Crystal, Symmetry, Case, Method, Remark, Result, measured
Be₃CdZn₃S₇ (beryllium cadmium zinc sulfide), #160, -, BEEF-vdW, doubtful: it includes the strain energy of another functional's geometry, formation energy -0.86 eV per atom, -
OsTlCl₆ (osmium thallium chloride), #166, -, r²SCAN, -, largest spin moment on one atom 1.839 μB, -
HfZrTi2As2, Cmcm, -, MACE-MPA-0 (machine-learned potential), -, shear modulus (Hill average) 79.22 GPa; Young's modulus (Hill average) 204.2 GPa; highest zone-centre vibration of the computed cell 297.8 cm⁻¹; energy relative to the I4mm order -0.793 meV/atom; Poisson's ratio (Hill average) 0.289; longitudinal speed of sound in a polycrystal 5.689 km/s, -
BaAg₂SiS₃Se, #4, -, HISS, -, theoretical band gap 2.35 eV, -
Ta₅V₃N₆ (tantalum vanadium nitride), #12, -, PET-OMat-S (machine-learned potential), -, volume 11.2 Å³ per atom, -
Hg₂Tl₄SeS, #10, -, HSE06, -, theoretical band gap 0.00 eV, -
β-NaFeO2-type zinc germanium nitride, -, +0.75% uniaxial strain along [100], TM, -, theoretical smallest direct gap 1.870 eV, "unstrained ZnGeN2 (beta-NaFeO2-type orthorhombic, Pna21): band gap = 3.4 eV (powder, UV-vis diffuse reflectance)"
PbH₃BCl₅NSi, #11, -, LDA, -, theoretical band gap 4.52 eV, -
Fe3Pt4Al, Pmmm, -, r²SCAN, -, density of states within about 0.2 eV of the Fermi level 0.501 states/eV per atom; spin polarisation near the Fermi level -57.22 %; largest spin moment on one atom 3.316 μB; orbital moment of the most magnetic element 0.065 μB, -
TiVO₄ (titanium vanadium oxide), #26, -, PBEsol, -, formation energy -2.70 eV per atom, -
La₂RhCuB₂N₂, #115, -, HSE06, -, formation energy -0.99 eV per atom, -
LaTaN₂O, #154, -, r²SCAN, -, hole mass (harmonic mean over directions) 1.129 m_e; median energy of the optical transitions 5.318 eV; energy relative to the Fmmm structure -32.23 meV/atom, -
Ti₃Ag₃Au intermetallic, #65, -2.4% biaxial strain in the (010) plane, PBEsol+DMFT, -, theoretical band gap 0.00 eV, -
Co₂B (dicobalt boride), #70, spins alternating (100) planes, vdW-DF2, -, theoretical band gap 0.00 eV, "Co2B (I4/mcm): band gap = 0 eV (a metal, no gap)"
Tl₂YBiS₄ (thallium yttrium bismuth sulfide), #10, on the lattice of K2YBiS4, r²SCAN, -, shear modulus (Hill average) 26.72 GPa; Young's modulus (Hill average) 68.11 GPa; Poisson's ratio (Hill average) 0.274; longitudinal speed of sound in a polycrystal 3.631 km/s; transverse speed of sound in a polycrystal 2.025 km/s, -
IrAuCd₂In₂ intermetallic, #123, -, PBEsol, without LO-TO splitting, highest zone-center phonon frequency 176 cm⁻¹, -
Co₂PtPd intermetallic, #47, on the lattice of Co2PtCu, r²SCAN, -, density of states within about 0.2 eV of the Fermi level 0.678 states/eV per atom; mean Fermi velocity 4.464 10⁵ m/s; spin polarisation near the Fermi level -54.39 %; largest spin moment on one atom 2.089 μB; orbital moment of the most magnetic element 0.076 μB, -
TiMo2, Fd-3m, -, EAM (force field), -, longitudinal speed of sound in a polycrystal 5.804 km/s; transverse speed of sound in a polycrystal 3.038 km/s; elastic Debye temperature 389.1 K, -
SrO (strontia), #194, +2% biaxial strain in the (11-20) plane, TASK, -, median energy of the optical transitions 10.47 eV, -
HfTi₃O₈ (hafnium titanium oxide), #21, -, PBEsol, doubtful, hole mass (harmonic mean over directions) 2.441 m_e, -
Ba₂InSnAs (barium indium tin arsenide), #11, -, GAM, -, formation energy -0.46 eV per atom, -
BaAu2F12, P-4m2, -, SG4, doubtful, hole mass (harmonic mean over directions) 4.032 m_e, -
V₂WGe₂ (vanadium tungsten germanide), #127, -, PBEsol+DMFT, -, largest lasting moment of a d shell in the paramagnet 0.319 μB; largest instantaneous moment of a d shell 1.888 μB; mass enhancement of the quasiparticles 1.274, -
SiGe, #187, -, GW (G₀W₀@r2SCAN), -, theoretical smallest direct gap 1.441 eV, -
orthorhombic PZO, -, +2% biaxial strain in the (001) plane, GW (G₀W₀@r2SCAN), -, theoretical band gap 3.75 eV, -
Fe₅Sn₂Si (iron tin silicide), #65, -, PBEsol, not the ground state, lattice constant a 5.767 Å; lattice constant b 12.04 Å; lattice constant c 5.770 Å; density 9.028 g/cm³; mean distance to the nearest neighbour 2.471 Å; shortest distance from Sn to its first shell of neighbours 2.632 Å, -
SiTe, C2, -, r2SCAN+D3(BJ), -, volume 30.8 Å³ per atom, -
C₆H₈B₂O₄, #2, -, N12-SX, -, mean electron effective mass 1.75 electron masses, -
Co₂NiPt₃ intermetallic, #156, -, TPSS, -, theoretical band gap 0.00 eV, -
PdTa₂O₆ (palladium tantalum oxide), #136, -, LDA, "doubtful: a missing or small moment may come from starting with too little spin, or none", density of states within about 0.4 eV of the Fermi level 0.476 states/eV per atom, -
WCo₃ intermetallic, #123, -, PBEsol+DMFT, -, largest lasting moment of a d shell in the paramagnet 0.931 μB; largest instantaneous moment of a d shell 1.646 μB; mass enhancement of the quasiparticles 2.431, -
TiRhAgAl, I-4m2, -, HSE06, -, density of states within about 0.2 eV of the Fermi level 0.653 states/eV per atom; mean Fermi velocity 3.213 10⁵ m/s, -